First-principles data

When unstrained BN (F-43m) is measured, the volume is 5.91 Å³/atom (diffraction).
Task: estimate the PW91 result for zinc-blende BN (biaxially strained by +1% in the (111) plane).
Answer: volume 6.0 Å³ per atom

Task: estimate the DFT (PBEsol) result for Ru2CuAl (I-4m2).
Answer: lowest optical phonon at the zone centre (negative if imaginary) 158.2 cm⁻¹, resistivity from phonons at 300 K (in the basal plane) 58.53 μΩ cm, resistivity from phonons at 300 K (along c) 73.80 μΩ cm, electron-phonon coupling constant λ 0.938 and electrons' mean free path at 300 K 1.624 nm

Task: estimate the DFT (PBEsol) result for AlB2-type MgB2 (P6/mmm) (-1.5% uniaxial strain along [11-20]).
Answer: electrons' mean free path at 300 K 19.79 nm

Experiment gives unstrained IrSn (P63/mmc) a volume of 19.05 Å³/atom (diffraction).
Q: What does r2SCAN meta-GGA give for NiAs-type IrSn (P63/mmc) (biaxially strained by -0.8% in the (0001) plane)?
A: The volume is 19.2 Å³ per atom.